First-principles data

Crystal  Symmetry  System  Method  Result  lab value
B1 lead(II) telluride  -  uniaxial strain ε = +2.4% along [001]  PBEsol  atomic volume 34.0 Å3/atom  unstrained PbTe (Fm-3m): volume 33.60 Å³/atom (diffraction)
L21 MnFe2Si  -  uniaxial strain ε = -1% along [111]  PET-OMat-S (machine-learned potential)  atomic volume 10.8 Å3/atom  unstrained MnFe2Si (Fm-3m): volume 10.92 Å³/atom (diffraction)
ordered Cd0.5Hg0.5Te  P3m1  uniaxial strain ε = -0.5% along [11-20]  PET-OMAD-S (machine-learned potential)  strain-induced change in total energy 0.093 meV/atom; axial stress under uniaxial loading (tensile positive) -0.171 GPa  -
IrCuGa6  P-6m2  -  PBE  density of states N(E) averaged over approximately EF ± 0.2 eV 0.391 states/eV per atom  -